DFT results

HSE06 run on Li3TaO4 (P2/c) finished: computed minimum direct band gap = 6.39 eV, D_calc = 5.92 g/cc, energy above the convex hull of competing phases = -20 meV/atom [measured: Li3TaO4 (alloy, Fm-3m): smallest direct gap 4.95 eV (diffuse reflectance)]
HSE06 run on dolomite-type BaTi(BO3)2 (R-3) finished: computed minimum direct band gap = 4.36 eV, D_calc = 4.16 g/cc, energy above the convex hull of competing phases = 1 meV/atom
HSE06 run on YInS3 (P21/m) finished: computed minimum direct band gap = 3.03 eV
HSE06 run on Cd5SeS4 (I-4) finished: computed minimum direct band gap = 2.00 eV
HSE06 run on YSF (P63/mmc) finished: computed minimum direct band gap = 4.36 eV
HSE06 run on CdBeTe2 (P-4m2) finished: computed minimum direct band gap = 2.50 eV, computed energy gap including spin-orbit interaction = 2.05 eV
HSE06 run on NaMn2Cl6 (C2/m) finished: computed minimum direct band gap = 0.69 eV
HSE06 run on Ca2FePdO6 (P21/c) finished: computed minimum direct band gap = 0.63 eV, D_calc = 5.14 g/cc, energy above the convex hull of competing phases = 98 meV/atom